Simulation summary

Crystal  Space group  System  Functional  Remark  Calculated energy gap [eV]  experiment
TiSi  Cmmm  (100) surface, 3.7 Å film  LDA  -  0.00  bulk TiSi (Pnma): band gap 0 eV (metallic, no gap)
Sb4SeS5  -  two-dimensional structure  PBE0@PBE  -  1.73  -
corundum-type indium sesquioxide(0001) surface  R-3c  9.7 Å slab  r²SCAN  -  1.94  bulk In2O3 (corundum (α), R-3c): optical gap 3.7 eV
Ga5P3As2(11-20) surface  R3m  4.0 Å slab  LDA  -  1.70  bulk GaAs0.4P0.6 (alloy, F-43m): band gap 2.1 eV (300 K)
wurtzite magnesium sulphide  -  -  mBJ  -  4.99  -
niobia (Nb2O5)  P21/m  -  HSE06@PBE  -  4.73  Nb2O5 (phase not stated): band gap 3.4 eV (approximate)
diamond cubic Si  Fd-3m  (110) surface, 13.6 Å film, hydrogen-capped  PBE  -  0.94  bulk Si (diamond cubic, Fd-3m): band gap 1.1 eV
Ti2ZrHfO8  Pm  -  PBE0  -  5.18  -
fluorite cerium(IV) oxide  -  -  PBEsol  -  1.99  band gap 3.2 eV (bulk)
rock-salt gallium(III) nitride(001) surface  Fm-3m  8.5 Å slab  HSE06  -  1.28  bulk GaN (P63mc): band gap 3.45 eV (298 K, direct)
rhombohedral graphite (carbon)  R-3m  -  HSE06  doubtful: the gap is so narrow that the bands may be crossed or inverted  0.06  C (diamond, Fd-3m): band gap 5.5 eV (300 K)
stannous oxide (SnO)  Pmn21  two-dimensional structure, 1-layer-thick film  PBE+D3(BJ)  -  2.57  SnO (P4/nmm): optical gap 4.2 eV (nanostructure, 1 layer, electron energy-loss onset)
zinc-blende aluminium arsenide  F-43m  -  PBE0  -  2.81  band gap 2.16 eV
GaIn3O6  R3  -  PBEsol  -  1.32  -
cuprite (dicopper oxide)  -  (111) facet, 4.9 Å slab  PBE+D3  -  0.76  bulk Cu2O (Pn-3m): band gap 2.17 eV (0 K)
indium(II) telluride (InTe)  P63/mmc  two-dimensional structure, 1-layer-thick film  PBE+D3(BJ)  -  1.60  InTe (P63/mmc): band gap 2.1 eV (film, 1 layer, scanning tunnelling spectroscopy)